Formula	Space group	Case	Functional	Result	measured
Be2TaScGa2	P-3m1	at 4 GPa	PBEsol	density ρ 7.705 g/cm3; average nearest-neighbour interatomic distance 2.424 Å	-
Sc₃GaN₄	P4/mmm	-	PBE	density ρ 4.837 g/cm3; average nearest-neighbour interatomic distance 2.193 Å; unit cell dimension a 3.169 Å; c 8.909 Å; avg. NN distance at the Ga site (6 neighbors) 2.222 Å	-
CaFe₂P₂	I4/mmm	-	r2SCAN	density ρ 4.947 g/cm3; average nearest-neighbour interatomic distance 2.349 Å; unit cell dimension a 3.797 Å; c 9.950 Å; avg. NN distance at the Fe site (4 neighbors) 2.176 Å	a = 3.855, c = 9.985 Å
Pb₂FeTaO₆	P4/mmm	-	PBE	density ρ 9.463 g/cm3; average nearest-neighbour interatomic distance 2.132 Å; unit cell dimension a 3.987 Å; c 8.247 Å; avg. NN distance at the Pb site (12 neighbors) 2.862 Å	-